NaInS2 in R-3m, no. 166 was studied in DFT-r2SCAN, where its volume per atom equals 21 Å³/atom. As measured, it has a volume of 20.76 Å³/atom (diffraction).

Cu4SnGe in Cmcm, no. 63 was studied in DFT-r2SCAN, where its volume per atom equals 14 Å³/atom.

Within r²SCANh, Cd8Be8O15Se in C2, no. 5 is found to have a volume per atom of 11 Å³/atom.

Within r²SCAN+rVV10, Cd8Zn3AuTe12 in P1, no. 1 is found to have a volume per atom of 32 Å³/atom.

Within DFT-r2SCAN, ZnTa2N4 in Cc, no. 9 (treated as non-magnetic) is found to have a volume per atom of 12 Å³/atom.

thallium tungstate in P-3m1, no. 164 was studied in DFT-HSE06, where its volume per atom equals 21 Å³/atom.

Within r²SCAN+rVV10, CuZn2GaSe4 in I-4, no. 82 is found to have a volume per atom of 22 Å³/atom.

beta-NaFeO2-type lithium thiogallate was studied in DFT-r2SCAN, where its volume per atom equals 20 Å³/atom. Measurements on it find a volume of 19.90 Å³/atom (diffraction).

Within DFT-r2SCAN, Zr3AgN in Cmcm, no. 63 is found to have a volume per atom of 18 Å³/atom.

Ag16Mg8Ga7SbF56 in C2/m, no. 12 was studied in DFT-r2SCAN, where its volume per atom equals 13 Å³/atom.

SrCrHO2 in P4/mmm, no. 123 was studied in DFT-r2SCAN, where its volume per atom equals 11 Å³/atom.

Within DFT-r2SCAN, LiDyPd6O8 in Pm-3, no. 200 is found to have a volume per atom of 12 Å³/atom.